First-principles data

Compound & Symmetry & Case & Functional & Remark & Result & experiment \\
\hline
L10 CuAu & P4/mmm & - & PBE & - & density of states within about 0.2 eV of the Fermi level 0.298 states/eV per atom; mean Fermi velocity 9.702 10⁵ m/s & - \\
Pd2CuSb & P3m1 & - & PBEsol & - & density of states within about 0.2 eV of the Fermi level 0.455 states/eV per atom; mean Fermi velocity 5.219 10⁵ m/s; Drude plasma energy (mean over directions) 5.217 eV; Drude plasma energy (in the basal plane) 5.638 eV; Drude plasma energy (along c) 4.250 eV; resistivity times mean free path, ρλ (mean over directions) 12.05 10⁻¹⁶ Ω m² & - \\
L11 CuPt & R-3m & +3% [0001] uniaxial strain & PBEsol & doubtful & density of states within about 0.2 eV of the Fermi level 0.411 states/eV per atom & - \\
intermetallic AlCu3 & Pmmm & cell parameters taken from NiCu3 & PBEsol & - & density of states within about 0.2 eV of the Fermi level 0.282 states/eV per atom; Drude plasma energy (mean over directions) 8.790 eV; resistivity times mean free path, ρλ (mean over directions) 7.043 10⁻¹⁶ Ω m² & - \\
niobium carbide (Nb2C) & P-3m1 & P = 6 GPa & LDA & - & density of states within about 0.2 eV of the Fermi level 0.514 states/eV per atom; mean Fermi velocity 3.172 10⁵ m/s & - \\
Hf2Si & I4/mcm & - & r2SCAN & - & density of states within about 0.2 eV of the Fermi level 0.362 states/eV per atom & - \\
Ti2Cd & I4/mmm & - & PBEsol & - & density of states within about 0.2 eV of the Fermi level 0.659 states/eV per atom; Drude plasma energy (mean over directions) 3.373 eV; Drude plasma energy (in the basal plane) 3.445 eV; Drude plasma energy (along c) 3.222 eV; resistivity times mean free path, ρλ (mean over directions) 16.31 10⁻¹⁶ Ω m²; resistivity times mean free path, ρλ (in the basal plane) 14.10 10⁻¹⁶ Ω m² & - \\
ordered Sn0.5Ge0.5 & P63mc & - & optB88-vdW & - & density of states within about 0.2 eV of the Fermi level 0.047 states/eV per atom & - \\
In2NSb & P-4m2 & - & PBEsol & - & density of states within about 0.2 eV of the Fermi level 0.425 states/eV per atom; mean Fermi velocity 5.468 10⁵ m/s & - \\
CaGa & Cmcm & on the lattice of CaSi & PBEsol & - & density of states within about 0.2 eV of the Fermi level 0.694 states/eV per atom; mean Fermi velocity 3.950 10⁵ m/s; Drude plasma energy (mean over directions) 4.080 eV; resistivity times mean free path, ρλ (mean over directions) 14.31 10⁻¹⁶ Ω m² & - \\
L12 AlZr3 & - & P = 8 GPa & PBEsol & - & density of states within about 0.2 eV of the Fermi level 0.668 states/eV per atom; mean Fermi velocity 3.769 10⁵ m/s; Drude plasma energy (mean over directions) 4.090 eV; resistivity times mean free path, ρλ (mean over directions) 13.61 10⁻¹⁶ Ω m² & - \\
intermetallic CuNiAl3 & P3m1 & - & RPBE & - & density of states within about 0.2 eV of the Fermi level 0.199 states/eV per atom & - \\
lanthanum iron phosphide (LaFe2P2) & I4/mmm & - & PBE & - & density of states within about 0.2 eV of the Fermi level 0.668 states/eV per atom & - \\
cubic Laves phase Rh2Sr & - & - & PBEsol & - & density of states within about 0.2 eV of the Fermi level 1.130 states/eV per atom; Drude plasma energy (mean over directions) 4.199 eV; resistivity times mean free path, ρλ (mean over directions) 9.546 10⁻¹⁶ Ω m² & - \\
ordered Ta0.5Nb0.5C & P-6m2 & - & PBE & - & density of states within about 0.2 eV of the Fermi level 0.447 states/eV per atom; mean Fermi velocity 5.932 10⁵ m/s & - \\
Nb2CSi & P-6m2 & - & PBE & - & density of states within about 0.2 eV of the Fermi level 0.446 states/eV per atom; mean Fermi velocity 2.938 10⁵ m/s & - \\
B2 AlRu & - & +1.6% [110] uniaxial strain & r2SCAN & - & density of states within about 0.2 eV of the Fermi level 0.751 states/eV per atom; mean Fermi velocity 5.793 10⁵ m/s; Drude plasma energy (mean over directions) 7.965 eV; resistivity times mean free path, ρλ (mean over directions) 5.612 10⁻¹⁶ Ω m²; energy relative to the unstrained cell 3.233 meV/atom; uniaxial stress, positive in tension 4.840 GPa & - \\
CsCl-type InPd & - & - & rVV10 & - & density of states within about 0.2 eV of the Fermi level 0.404 states/eV per atom; mean Fermi velocity 9.044 10⁵ m/s; Drude plasma energy (mean over directions) 7.237 eV; Drude plasma energy (in the basal plane) 7.236 eV; Drude plasma energy (along c) 7.238 eV; resistivity times mean free path, ρλ (mean over directions) 9.202 10⁻¹⁶ Ω m² & - \\
lanthanum nickel silicide (LaNi2Si2) & I4/mmm & - & r2SCAN & - & density of states within about 0.2 eV of the Fermi level 0.723 states/eV per atom; Drude plasma energy (mean over directions) 4.626 eV; Drude plasma energy (in the basal plane) 4.342 eV; Drude plasma energy (along c) 5.148 eV; resistivity times mean free path, ρλ (mean over directions) 11.88 10⁻¹⁶ Ω m²; resistivity times mean free path, ρλ (in the basal plane) 12.54 10⁻¹⁶ Ω m² & - \\
rock-salt HfN & - & +1.6% [110] uniaxial strain & PBEsol & - & density of states within about 0.2 eV of the Fermi level 0.302 states/eV per atom; mean Fermi velocity 10.89 10⁵ m/s; Drude plasma energy (mean over directions) 9.229 eV; resistivity times mean free path, ρλ (mean over directions) 6.525 10⁻¹⁶ Ω m²; energy relative to the unstrained cell 3.309 meV/atom; uniaxial stress, positive in tension 5.720 GPa & HfN (Fm-3m): plasma energy = 7.3 eV (film, 295 K, Drude-Lorentz fit to published optical spectra) \\
TiP-type ZrAs & P63/mmc & - & r²SCAN+SOC & - & density of states within about 0.2 eV of the Fermi level 0.320 states/eV per atom & - \\
molybdenum aluminum nitride (MoAlN2) & P3m1 & - & TPSS & - & density of states within about 0.2 eV of the Fermi level 0.756 states/eV per atom; mean Fermi velocity 2.296 10⁵ m/s & - \\
B2 AuLu & - & - & PBE & - & density of states within about 0.2 eV of the Fermi level 0.479 states/eV per atom; mean Fermi velocity 7.146 10⁵ m/s; Drude plasma energy (mean over directions) 5.837 eV; resistivity times mean free path, ρλ (mean over directions) 11.56 10⁻¹⁶ Ω m² & - \\
rutile-type RhO2 & - & - & r2SCAN & - & density of states within about 0.2 eV of the Fermi level 0.613 states/eV per atom; Drude plasma energy (mean over directions) 3.699 eV; Drude plasma energy (in the basal plane) 3.879 eV; Drude plasma energy (along c) 3.308 eV; resistivity times mean free path, ρλ (mean over directions) 11.09 10⁻¹⁶ Ω m²; resistivity times mean free path, ρλ (in the basal plane) 10.60 10⁻¹⁶ Ω m² & - \\
NbWCSi & Pmm2 & - & PBEsol & - & density of states within about 0.2 eV of the Fermi level 0.442 states/eV per atom; mean Fermi velocity 4.132 10⁵ m/s; Drude plasma energy (mean over directions) 4.336 eV; resistivity times mean free path, ρλ (mean over directions) 13.60 10⁻¹⁶ Ω m² & - \\
yttrium boride (YB6) & Pm-3m & under biaxial strain of +3% in the (001) plane & PBE & - & density of states within about 0.2 eV of the Fermi level 0.131 states/eV per atom & - \\
α-Zr & P63/mmc & - & PBEsol & - & density of states within about 0.2 eV of the Fermi level 1.028 states/eV per atom; mean Fermi velocity 3.238 10⁵ m/s; Drude plasma energy (mean over directions) 4.175 eV; Drude plasma energy (in the basal plane) 3.982 eV; Drude plasma energy (along c) 4.536 eV; resistivity times mean free path, ρλ (mean over directions) 12.40 10⁻¹⁶ Ω m² & - \\
LuAuGe & P63mc & - & PBE & doubtful & density of states within about 0.2 eV of the Fermi level 0.153 states/eV per atom & - \\
damiaoite (In2Pt) & - & - & r2SCAN & - & density of states within about 0.2 eV of the Fermi level 0.363 states/eV per atom; mean Fermi velocity 11.88 10⁵ m/s; Drude plasma energy (mean over directions) 7.988 eV; resistivity times mean free path, ρλ (mean over directions) 9.470 10⁻¹⁶ Ω m² & - \\
β-Sn & I41/amd & under biaxial strain of +1% in the (001) plane & PBE+D3(BJ) & - & density of states within about 0.2 eV of the Fermi level 0.482 states/eV per atom; mean Fermi velocity 12.70 10⁵ m/s; energy relative to the unstrained cell 2.054 meV/atom; mean in-plane stress, positive in tension 1.213 GPa & - \\
TiTaAg2 & P-6m2 & on the lattice of TiTaCu2 & r²SCAN+SOC & - & density of states within about 0.2 eV of the Fermi level 0.905 states/eV per atom & - \\
C15 V2Ta & - & P = 4 GPa & r2SCAN & - & density of states within about 0.2 eV of the Fermi level 1.273 states/eV per atom & - \\